Calculated properties

SrSiN2 (Cmce) (on the lattice of BaSiN2) was studied in MS-PBEl, where its computed energy band gap equals 2.51 eV. Experimentally, unstrained SrSiN2 (P21/c) has an optical gap of 4.2 eV (roughly, at an unstated temperature). BaIr (R3̄m) was studied in AM05, where its computed energy band gap equals 0.00 eV. KAgC2 (P4/mmm) was studied in LDA, where its computed energy band gap equals 2.03 eV. Within SCAN+rVV10, TlNbOBr4 (C2) (at 4 GPa) is found to have a computed energy band gap of 1.03 eV. B3 beryllium sulfide (-1% biaxial strain in the (111) plane) was studied in WC, where its computed energy band gap equals 2.85 eV. As measured, unstrained BeS (F-43m) has a band gap of 5.5 eV. Within PBEsol, NbFe₂Ga (Fm3̄m) (on the lattice of VFe2Ga) (remark: doubtful: the gap is so narrow that the bands may be crossed or inverted) is found to have a computed energy band gap of 0.03 eV. HgZn3S4 (Cm) (at 0.5 GPa) was studied in PBEsol, where its computed energy band gap equals 1.15 eV. Cd₄STe₃ (Cm) was studied in HSE06, where its computed energy band gap equals 1.25 eV. ZnPt₂Ga (I4/mmm) was studied in HSE06, where its computed energy band gap equals 0.00 eV. cubic gallium nitride (-0.8% biaxial strain in the (001) plane) was studied in r²SCANh, where its computed energy band gap equals 2.87 eV. When unstrained GaN (zincblende, F-43m) is measured, the band gap is 3.3 eV (0 K, direct). Ta₂Pd (I4/mmm) was studied in HSE12s, where its computed energy band gap equals 0.00 eV. Hf₂SnTiO₈ (Cmm2) was studied in AM05, where its computed energy band gap equals 2.30 eV. RhAl (rhodium aluminide) (P4/mmm) was studied in HSE06, where its computed energy band gap equals 0.00 eV. Ba₄Hf₃ZrO₁₂ (P4/mmm) was studied in HSE06, where its computed energy band gap equals 4.85 eV. Within PBEsol+DMFT, Ag₂TiInO₄ (C2/m) (remark: not the ground state) is found to have a computed energy band gap of 0.00 eV. Be₂Sn₂P₃As (C2) (-2.4% biaxial strain in the (001) plane) was studied in PBEsol, where its computed energy band gap equals 0.57 eV.